formula & space group & system & experimental value & theory & result \\
\hline
TiSnS4 & P-3m1 & under -1.2% of biaxial strain in the (0001) plane & - & GGA-PBE & calculated largest spacing between adjacent energy levels near the Fermi level 0.248 eV; calculated HOMO-LUMO gap 0.248 eV \\
TaWSSe3 & P3m1 & bismuth replacing sulfur (Bi_S), 1 in 4 & - & rev-vdW-DF2 & length of lattice vector a 3.324 angstrom; c-axis lattice parameter 13.35 angstrom; doped-site bond distance d_avg, averaged over the 3 nearest neighbours 2.993 angstrom; relative change in volume per atom 3.091 % \\
(110)-oriented CuSi2N3 surface & Cmc2_1 & 9.5 Å film & - & HSE & calculated VBM–CBM gap 3.5 eV \\
zinc-blende AlN & - & - & band gap 5.4 eV (zincblende, 0 K) & PBE0@PBE & calculated largest spacing between adjacent energy levels near the Fermi level 5.226 eV; calculated HOMO-LUMO gap 5.226 eV \\
orthorhombic PtSi & Pnma & tin replacing silicon (Sn_Si), 25% Sn & - & vdW-DF-cx & D(E) averaged from about 0.4 eV below to about 0.4 eV above E_F 0.269 states/eV per atom \\
(001)-oriented NaCl-type CsCl surface & - & 7.1 Å film & bulk CsCl (Pm-3m): band gap 8.3 eV & HSE & calculated lowest direct band-gap energy E_dir 5.718 eV \\
orthorhombic RuB2 & - & nickel replacing ruthenium (Ni_Ru), 1 in 8 & - & GGA-PBEsol & D(E) averaged from about 0.4 eV below to about 0.4 eV above E_F 0.305 states/eV per atom \\
TaMoSe4 & - & free-standing 2D crystal & - & rVV10 & calculated VBM–CBM gap 0.0 eV \\
(100)-oriented YMnSi surface & P4/nmm & 7.7 Å film & - & PET-OMat-S (machine-learned potential) & surface energy 1.5 J/m^2 \\
(11-20)-oriented ordered NaLiTe0.5Se0.5 surface & R3m & 4.7 Å film & - & HSE06@PBE & electron affinity (EA) 1.8 eV \\
Hf3Sb & P6_3/mmc & - & - & GGA-PBE & length of lattice vector a 6.218 angstrom; c-axis lattice parameter 5.154 angstrom \\
GaAlO3 & R3c & - & GaAlO3 (alloy, R-3c): band gap 6.45 eV (film, XPS energy-loss onset) & LAK & calculated VBM–CBM gap 5.0 eV \\